Calculated properties

formula & space group & functional & mean atomic volume [Å3/atom] & measured \\
\hline
Pd2PtBi2 & R-3m & r2SCAN meta-GGA & 21.2 & - \\
AlK$_{2}$RbP$_{2}$ & Ibam & r²SCAN+rVV10 & 29.7 & - \\
MgBiCsBr$_{6}$ & P312 & r²SCAN+rVV10 & 39.3 & - \\
In$_{2}$BaSe$_{4}$ & I422 & r²SCAN+rVV10 & 31.0 & - \\
Ce3NiPt2InSn2 & Amm2 & r2SCAN meta-GGA & 22.5 & - \\
GaAg$_{2}$BaS$_{4}$ & I222 & r2SCAN meta-GGA & 23.0 & - \\
In$_{2}$MoHf$_{5}$ & I4/mmm & r2SCAN meta-GGA & 20.9 & - \\
NaTi2O2(AsO4) & C2/c & r2SCAN meta-GGA & 14.0 & - \\
Be$_{2}$CsSbCl$_{8}$ & R$\bar{3}$ & r²SCAN+rVV10 & 25.2 & - \\
ZrBaGe$_{3}$O$_{9}$ & P$\bar{6}$c2 & r2SCAN meta-GGA & 15.7 & - \\
Ni$_{2}$SbSe$_{3}$ & R$\bar{3}$m & r²SCAN+rVV10 & 19.4 & - \\
In$_{4}$La$_{5}$ & C2/m & r2SCAN meta-GGA & 33.6 & - \\
SnIr$_{5}$Y$_{2}$Si$_{2}$ & P4/mbm & r2SCAN meta-GGA & 16.8 & - \\
CrBiKCl$_{6}$ & C2/c & r²SCAN+U+rVV10 & 29.3 & - \\
ordered Hf$_{0.75}$Zr$_{0.25}$Si & Pm & r2SCAN meta-GGA & 17.1 & - \\
ordered Mg$_{0.5}$Zn$_{0.5}$Au & P4/mmm & r2SCAN meta-GGA & 16.5 & - \\
C$_{18}$H$_{15}$BrNO$_{3}$P & P$\bar{1}$ & r²SCAN+rVV10 & 10.8 & - \\
Ag2SiF8 & C2/m & r2SCAN meta-GGA & 12.7 & - \\
Ir$_{3}$Fe & I4/mmm & r2SCAN meta-GGA & 13.8 & - \\
NpTlI$_{6}$ & C2/m & r²SCAN+rVV10 & 44.5 & - \\
RuNi$_{6}$Cr$_{2}$ & C2/m & r2SCAN meta-GGA & 11.4 & - \\
InZn$_{2}$La & Cmcm & r2SCAN meta-GGA & 22.2 & - \\
La2NiPd3Ga2 & P3m1 & r2SCAN meta-GGA & 20.1 & - \\
PtNiO$_{2}$ & R$\bar{3}$m & r²SCAN+U & 10.8 & - \\
TiPuKO$_{5}$ & C2/c & r2SCAN meta-GGA & 16.1 & - \\
CsCl-type iron rhodium & - & r2SCAN meta-GGA & 13.4 & volume = 13.41 Å³/atom (diffraction) \\
Ag$_{7}$YF$_{12}$ & P$\bar{1}$ & r2SCAN meta-GGA & 15.4 & - \\
Rh$_{3}$Sc$_{2}$Y$_{3}$ & Cmcm & r2SCAN meta-GGA & 22.1 & - \\
BaAmO3 & Imma & r2SCAN meta-GGA & 16.7 & - \\
SnGa$_{2}$S$_{4}$ & Cccm & r2SCAN meta-GGA & 22.9 & - \\
GaZr & I4$_{1}$/amd & r2SCAN meta-GGA & 19.2 & volume = 19.20 Å³/atom (diffraction) \\
BiInRb$_{2}$H & P2$_{1}$/m & r²SCAN+rVV10 & 32.6 & - \\